{"compound": "LuPaRh2", "space_group": "P21/c", "method": "GGA-PBEsol", "volume per atom [Å³/atom]": 19.7}
{"compound": "ordered Rb₀.₅Li₀.₅SbO₃", "space_group": "P-31m", "method": "r2SCAN+rVV10", "volume per atom [Å³/atom]": 15.8}
{"compound": "Hf4Ru7As6", "space_group": "Im-3m", "method": "GGA-PBE", "volume per atom [Å³/atom]": 15.9}
{"compound": "LiKGeF₆", "space_group": "P-31c", "method": "HSEsol", "volume per atom [Å³/atom]": 14.2}
{"compound": "NiRb₃S₃", "space_group": "C2/m", "method": "r²SCAN", "volume per atom [Å³/atom]": 30.7}
{"compound": "CuY₂KSe₄", "space_group": "Cmcm", "method": "GGA-PBE", "volume per atom [Å³/atom]": 26.0}
{"compound": "Ba₂OS", "space_group": "Pnma", "method": "r²SCAN", "volume per atom [Å³/atom]": 27.6}
{"compound": "NaLa2NiO6", "space_group": "R-3", "method": "r2SCAN+U", "volume per atom [Å³/atom]": 12.2}
{"compound": "Li₃Sb", "space_group": "Fm-3m", "method": "GGA-PBE", "volume per atom [Å³/atom]": 17.6, "measured": "volume = 17.64 Å³/atom (diffraction)"}
{"compound": "AlTc₃", "space_group": "Fm-3m", "method": "r²SCAN", "volume per atom [Å³/atom]": 14.1}
{"compound": "SnAg₂Mg", "space_group": "Pmma", "method": "GGA-PBE", "volume per atom [Å³/atom]": 20.1}
{"compound": "Y₃BaH₆", "space_group": "P-3m1", "method": "r²SCAN", "volume per atom [Å³/atom]": 15.3}
{"compound": "CsV3Sb4As", "space_group": "P6/mmm", "method": "r²SCAN", "volume per atom [Å³/atom]": 27.0}
{"compound": "LaCuBi2", "space_group": "P4/nmm", "method": "r²SCAN", "volume per atom [Å³/atom]": 26.9}
{"compound": "PbCN₂", "space_group": "R3", "method": "r2SCAN+rVV10", "volume per atom [Å³/atom]": 14.5, "measured": "PbCN2 (Pna21): volume = 15.75 Å³/atom (diffraction)"}
{"compound": "TiFeSr₂O₆", "space_group": "R-3m", "method": "r²SCAN", "volume per atom [Å³/atom]": 11.7}
{"compound": "Sm2SiO4Te", "space_group": "P4/nbm", "method": "GGA-PBE", "volume per atom [Å³/atom]": 16.2, "measured": "Sm2SiO4Te (P21/c): volume = 16.62 Å³/atom (diffraction)"}
{"compound": "Ca₂Ga₂SiO₈H₂", "space_group": "I-42m", "method": "r2SCAN+rVV10", "volume per atom [Å³/atom]": 11.7, "measured": "Ca2Ga2SiO8H2 (I-4): volume = 11.89 Å³/atom (diffraction)"}
{"compound": "Zn₃YP₃", "space_group": "R3m", "method": "r2SCAN+rVV10", "volume per atom [Å³/atom]": 19.1}
{"compound": "Ta2WN2", "space_group": "I4/mmm", "method": "r²SCAN", "volume per atom [Å³/atom]": 11.8}
{"compound": "CaPb3Cl8", "space_group": "R-3m", "method": "HSE06+D3", "volume per atom [Å³/atom]": 29.1}
{"compound": "Sr2NF", "space_group": "R-3m", "method": "HSEsol", "volume per atom [Å³/atom]": 18.3}
{"compound": "CrTl₃Cl₅", "space_group": "Cmcm", "method": "r2SCAN+U+rVV10", "volume per atom [Å³/atom]": 26.5}
{"compound": "GeAsH₃Br₄", "space_group": "P1", "method": "r2SCAN+D4", "volume per atom [Å³/atom]": 25.1}